DFT results

## Hf<sub>4</sub>Os<sub>3</sub>Ir [I4/mmm]
DFT-r2SCAN results
total magnetic moment per atom: 0.00 μ_B/atom

## Au3TeBr [R3m]
r2SCAN+rVV10 results
total magnetic moment per atom: 0.00 μ_B/atom

## UFeSi [Pnma]
DFT-r2SCAN results
remark: the magnetic order is undecided
maximum atomic magnetic moment μ<sub>max</sub>: 2.05 μ_B
magnetisation μ<sub>0M</sub>: 0.12 T
abs(P(E<sub>F</sub>)): 12 %

## CaAuBi [F-43m]
DFT-PBE results
crystallographic density D<sub>x</sub>: 8.75 g/cm3
energy above the convex hull of competing phases: -102 meV per atom
cohesive energy E<sub>c</sub>: 3.23 eV per atom
density of states at the Fermi level: 0.13 per eV per atom

## Cu<sub>2</sub>MnO<sub>4</sub> [Imma], compare: mixture
DFT-PBE results
DFT-PBE atomic volume: 10.33 Å^3/atom
GGA-PBE formation energy E<sub>form</sub>: -1.016 eV per atom
max. atomic moment μ<sub>max</sub> (PBE): 2.38 μ_B

## Ge<sub>3</sub>O<sub>3</sub>(BO<sub>3</sub>)<sub>2</sub> [R32], no spin
DFT-PBE results
enthalpy of formation: -1.86 eV per atom

## Ba5Mn2Te2F10 [R-3m]
DFT-r2SCAN results
calculated band-gap energy: 1.25 eV

## BeCN2 [R3m]
r2SCAN+rVV10 results
remark: without LO-TO splitting
highest phonon wavenumber at q = 0 (without LO–TO splitting): 2325 1/cm

## CsNaCoI<sub>4</sub> [Pnma]
r2SCAN+rVV10 results
calculated smallest valence-to-conduction band separation at the same k-point: 1.87 eV

## Rb<sub>2</sub>AgGaBr<sub>6</sub> [I4/m]
DFT-HSE06 results
calculated band-gap energy: 1.47 eV

## chalcopyrite-type AgFeS<sub>2</sub>
r2SCAN+rVV10 results
total magnetic moment per atom: 0.00 μ_B/atom

## Na<sub>3</sub>Mn<sub>2</sub>SbO<sub>6</sub> [C2/m]
DFT-PBE results
volume per atom: 12.1 Å^3/atom
expt.: volume 11.72 Å³/atom (298 K, diffraction)

## Fr<sub>3</sub>AuSn<sub>4</sub> [Pmmn]
DFT-r2SCAN results
crystallographic density D<sub>x</sub>: 6.09 g/cm3

## vacancy-ordered double perovskite Cs<sub>2</sub>PdBr<sub>6</sub> [Fm-3m]
r2SCAN+rVV10 results
volume per atom: 32.7 Å^3/atom

## NaHS [P2<sub>1</sub>/m], gap: HSE06, wavelength: 589, thickness: 500
an independent-particle absorption spectrum (r2SCAN+rVV10, shifted to HSE06's gap) results
calculated energy of the absorption threshold above the fundamental gap: 0.04 eV
variation of the optical absorption onset with polarisation: 0.97 eV
optical absorption coefficient α at 589 nm: 0.00 per μm
theoretical maximum solar cell efficiency for a film 500 nm thick: 0.0 %
refractive index at 589 nm: 1.87
optical anisotropy Δn (589 nm): 0.017

## La3BiO4Cl4 [P4mm]
r2SCAN+D3 results
total magnetic moment per atom: 0.00 μ_B/atom

## Ca<sub>2</sub>EuSbO<sub>6</sub> [R3]
the Hubbard-I limit (on PBEsol, with multiplets scaled to measurement) results
lanthanide valence in the Hubbard-I approximation: 3
CT energy (filled bands → 4f): 3.27 eV

## SrAlSbTe<sub>4</sub> [P2/c]
DFT-r2SCAN results
calculated band-gap energy: 0.69 eV

## K<sub>2</sub>PtF<sub>6</sub> [P-3m1]
DFT-PBE results
calculated band-gap energy: 2.54 eV

## beta-BaV<sub>2</sub>(P<sub>2</sub>O<sub>7</sub>)<sub>2</sub>
r2SCAN+U results
remark: the magnetic order is undecided
maximum atomic magnetic moment μ<sub>max</sub>: 1.54 μ_B
magnetisation μ<sub>0M</sub>: 0.16 T
magnetic energy difference ΔE = E<sub>other</sub> − E<sub>FM</sub> (lowest-energy other order): 0.0 meV per magnetic atom

## LaZnI [P-3m1]
r2SCAN+rVV10 results
volume per atom: 32.3 Å^3/atom

## RbCd<sub>4</sub>As<sub>3</sub> [R-3m]
r2SCAN+rVV10 results
volume per atom: 26.7 Å^3/atom
expt.: volume 26.70 Å³/atom (200 K, diffraction)

## Li<sub>5</sub>Zn<sub>2</sub>P<sub>3</sub> [P3m1]
LAK results
crystallographic density D<sub>x</sub>: 2.89 g/cm3

## K<sub>3</sub>NpMo<sub>2</sub>O<sub>10</sub> [P-1]
DFT-r2SCAN results
remark: the magnetic order is undecided
total magnetic moment per atom: 0.00 μ_B/atom